{"formula": "LaCo3", "sg": "R-3m", "xc": "DFT-r2SCAN", "density [g/cm³]": 7.24, "cohesive energy [eV/atom]": 4.56, "states at Fermi level [per eV per atom]": 0.806}
{"formula": "LaWN3", "sg": "Pna21", "xc": "DFT-r2SCAN", "density [g/cm³]": 9.35, "energy above competing phases [meV/atom]": 6, "cohesive energy [eV/atom]": 6.47}
{"formula": "RbBiO2", "sg": "C2/c", "xc": "DFT-HSE06", "calculated band gap [eV]": 3.06}
{"formula": "Rb2CdP2O7", "sg": "P21/c", "xc": "r2SCAN+rVV10", "bulk modulus [GPa]": 39}
{"formula": "L12 Mn3Ge", "sg": "Pm-3m", "xc": "DFT (LDA)", "gain of a non-collinear order over the lowest collinear one [meV per magnetic atom]": 43.5, "gain of a non-collinear order with the crystal held [meV per magnetic atom]": 43.5, "gain of a non-coplanar order over the lowest flat or collinear one [meV per magnetic atom]": 0.0, "gain of the lowest order found, collinear or not, over the try's own [meV per magnetic atom]": 54.3, "lead of the lowest order, collinear or not, over parallel spins [meV per magnetic atom]": 121}
{"formula": "BeMnO3", "sg": "Fddd", "xc": "r2SCAN+U", "density [g/cm³]": 4.39, "energy above competing phases [meV/atom]": 67}
{"formula": "Li4CuZnO4", "sg": "Pmm2", "xc": "DFT-r2SCAN", "lead of parallel spins over the best other order [meV per magnetic atom]": -2}
{"formula": "CsCuMoSe4", "sg": "I-4", "case": "element: Cs", "xc": "PBEsol, harmonic", "root-mean-square displacement of Cs along one axis at 298 K by PBEsol [Å]": 0.174}
{"formula": "Sc2CoNi3Sn2", "sg": "Pn-3m", "xc": "DFT-PBEsol", "volume [Å³ per atom]": 14.6}
{"formula": "YBiPo2Se", "sg": "R3m", "xc": "optB86b-vdW", "net moment [μB per atom]": 0.00}
{"formula": "MnSe", "sg": "P4/nmm", "observed": "MnSe (NaCl type, Fm-3m): band gap = 2.5 eV", "xc": "DFT-HSE06", "calculated band gap [eV]": 3.09}
{"formula": "Sm4MgCu", "sg": "F-43m", "xc": "the Hubbard-I limit (on PBEsol, with multiplets scaled to measurement)", "height of the empty 4f level above the Fermi level [eV]": 0.64, "valence of the lanthanide in the Hubbard-I limit": 3}